Computed values

We ran r2SCAN+rVV10 on substitutional Cl on the O site in CaLa2O4 in Fd-3m, no. 227 (on 1 of 16 sublattice sites) and found that its total magnetization of the cell is 1 Bohr magnetons and its largest atomic spin magnetic moment is 0.094 Bohr magnetons. When Cu2GeMgSe4(100) in I-42m, no. 121 (11.4-Å-thick slab) is calculated with r2SCAN+D3(BJ), the VBM depth below vacuum is 5.92 eV. When the (100) surface of K2S3 in Cmc21 (10.8 Å film) is calculated with hybrid DFT (HSE06), the surface energy σ is 0.23 J/m2. We ran DFT (r2SCAN) on CaIn5Pd in P4/mmm, no. 123 and found that its lattice parameter a is 4.710 Å and its lattice parameter c is 7.506 Å. We ran WC on MoV3 in Immm, no. 71 (remark: doubtful: it includes the strain energy of another functional's geometry) and found that its enthalpy of formation is -0.07 eV/atom. When substitutional Si on the S site in tetradymite (Bi2STe2) in R-3m, no. 166 (x_Si = 14.3%) is calculated with HSE06+D3(BJ), the calculated widest band gap in the vicinity of the Fermi level is 0.659 eV and the calculated energy gap between occupied and unoccupied states is 0.000 eV. In experiments on undoped Bi2STe2 (R-3m), the band gap is 0.22 eV (polycrystal, from the Seebeck coefficient against temperature). When substitutional Mo on the Al site in gamma-AlTi (on 1 of 16 sublattice sites) is calculated with DFT (r2SCAN), the lattice parameter a is 2.837 Å, the lattice parameter c is 3.992 Å, the mean dopant–neighbour distance over the 12 closest atoms is 2.789 Å and the relative change in mean atomic volume is 0.063 %. We ran DFT-PBEsol on P substituting for Te (5-fold site) in Na2PtTe2 in Cmc21 (1 in 12) (remark: doubtful: the moment doesn't fit the electron count, so bands are partly filled on this k-mesh) and found that its total magnetization of the cell is 0.778 Bohr magnetons and its largest atomic spin magnetic moment is 0.188 Bohr magnetons.